TlY3F10 (Fm-3m)
functional: hybrid DFT (HSE06)
computed smallest direct gap: 7.29 eV

Zn4GeS6 (I-42d)
functional: hybrid DFT (HSE06)
computed smallest direct gap: 3.24 eV
computed energy gap including spin-orbit interaction: 3.22 eV
D_calc: 3.81 g/cm^3
formation energy ΔE_cp relative to the most competing phases: 18 meV/atom

Pb2Ta2O7 (Ima2)
functional: hybrid DFT (HSE06)
computed smallest direct gap: 3.63 eV

Y2MgZrO6 (P21/c)
functional: hybrid DFT (HSE06)
computed smallest direct gap: 6.46 eV
D_calc: 5.31 g/cm^3
formation energy ΔE_cp relative to the most competing phases: 60 meV/atom

Zn2Rh3O8 (R-3m)
functional: hybrid DFT (HSE06)
computed smallest direct gap: 1.53 eV

Na3Cd2SbO6 (C2/m)
functional: DFT (r2SCAN)
computed smallest direct gap: 2.30 eV

NaSiSe2 (P-1)
functional: hybrid DFT (HSE06)
computed smallest direct gap: 2.69 eV
computed energy gap including spin-orbit interaction: 2.64 eV

Na3In2P3 (Cmc2_1)
functional: hybrid DFT (HSE06)
computed smallest direct gap: 1.39 eV
computed energy gap including spin-orbit interaction: 1.39 eV
experiment: band gap = 1.27 eV (powder, UV-Vis reflectance)

Cu2CdSnTe3Se (Cm)
functional: r2SCANh
computed smallest direct gap: 0.64 eV
D_calc: 5.94 g/cm^3
formation energy ΔE_cp relative to the most competing phases: 11 meV/atom

GaVSiO5 (Pnma)
functional: hybrid DFT (HSE06)
computed smallest direct gap: 3.40 eV
D_calc: 4.13 g/cm^3
formation energy ΔE_cp relative to the most competing phases: 13 meV/atom

NaLi5Mo2Te3Se4 (P312)
functional: hybrid DFT (HSE06)
computed smallest direct gap: 0.67 eV

AlTaO4 (P3_121)
functional: hybrid DFT (HSE06)
computed smallest direct gap: 6.58 eV

Y20Zr9N32 (R32)
functional: hybrid DFT (HSE06)
computed smallest direct gap: 1.56 eV
D_calc: 5.81 g/cm^3
formation energy ΔE_cp relative to the most competing phases: 34 meV/atom

triclinic WO3 (P-1)
functional: hybrid DFT (HSE06)
computed smallest direct gap: 2.99 eV
computed energy gap including spin-orbit interaction: 2.96 eV
experiment: band gap = 2.6 eV (δ (triclinic), before transition to ε phase near -40 C)

Sr2As7I (P2_1/m)
functional: hybrid DFT (HSE06)
computed smallest direct gap: 1.75 eV

BeIn2O4 (Pnma)
functional: hybrid DFT (HSE06)
computed smallest direct gap: 3.38 eV
computed energy gap including spin-orbit interaction: 3.38 eV

Nb2O5 (Pnma)
functional: hybrid DFT (HSE06)
computed smallest direct gap: 4.09 eV
experiment: Nb2O5 (orthorhombic T-phase, Pbam): band gap = 3.42 eV (powder, UV-vis spectroscopy)

K2MgSiS4 (Fddd)
functional: hybrid DFT (HSE06)
computed smallest direct gap: 4.46 eV

WTeO6 (R-3)
functional: hybrid DFT (HSE06)
computed smallest direct gap: 3.81 eV
D_calc: 6.82 g/cm^3
formation energy ΔE_cp relative to the most competing phases: 27 meV/atom

SrAg2GeS4 (I-42m)
functional: HSE06+D3
computed smallest direct gap: 1.81 eV
computed energy gap including spin-orbit interaction: 1.37 eV
D_calc: 4.88 g/cm^3
formation energy ΔE_cp relative to the most competing phases: -31 meV/atom
experiment: band gap = 1.73 eV (tetragonal Ag2BaGeS4 type, powder, diffuse reflectance), density = 4.688 g/cm³ (tetragonal, calculated from X-ray cell)

ZrWTeO8 (C2)
functional: hybrid DFT (HSE06)
computed smallest direct gap: 4.52 eV
computed energy gap including spin-orbit interaction: 4.34 eV

Pb2Si15O32 (P1)
functional: hybrid DFT (HSE06)
computed smallest direct gap: 5.32 eV
computed energy gap including spin-orbit interaction: 5.07 eV

AcBiAl2O6 (Imm2)
functional: hybrid DFT (HSE06)
computed smallest direct gap: 4.90 eV
D_calc: 8.61 g/cm^3
formation energy ΔE_cp relative to the most competing phases: 43 meV/atom

Cd3SF4 (R-3m)
functional: hybrid DFT (HSE06)
computed smallest direct gap: 2.15 eV

ZnAlSbTe (R3m)
functional: hybrid DFT (HSE06)
computed smallest direct gap: 2.05 eV
computed energy gap including spin-orbit interaction: 1.81 eV

Ag2HgGeSe4 (I-4)
functional: hybrid DFT (HSE06)
computed smallest direct gap: 0.81 eV
computed energy gap including spin-orbit interaction: 0.71 eV

CsNaLu2Te4 (Cmcm)
functional: hybrid DFT (HSE06)
computed smallest direct gap: 2.14 eV
computed energy gap including spin-orbit interaction: 1.53 eV

Lu7SnW11SbO48 (P1)
functional: hybrid DFT (HSE06)
computed smallest direct gap: 5.38 eV
computed energy gap including spin-orbit interaction: 5.33 eV

GaCr2RhO6 (C2/c)
functional: hybrid DFT (HSE06)
computed smallest direct gap: 3.68 eV
D_calc: 6.29 g/cm^3
formation energy ΔE_cp relative to the most competing phases: 27 meV/atom

AcOF (R-3m)
functional: hybrid DFT (HSE06)
computed smallest direct gap: 5.88 eV
computed energy gap including spin-orbit interaction: 5.27 eV

MgBeAl2Si2N6 (P2_1)
functional: DFT (r2SCAN)
computed smallest direct gap: 5.10 eV

Al2AsP (I-42d)
functional: HSE06+D3
computed smallest direct gap: 2.09 eV
computed energy gap including spin-orbit interaction: 2.03 eV
D_calc: 3.17 g/cm^3
formation energy ΔE_cp relative to the most competing phases: 3 meV/atom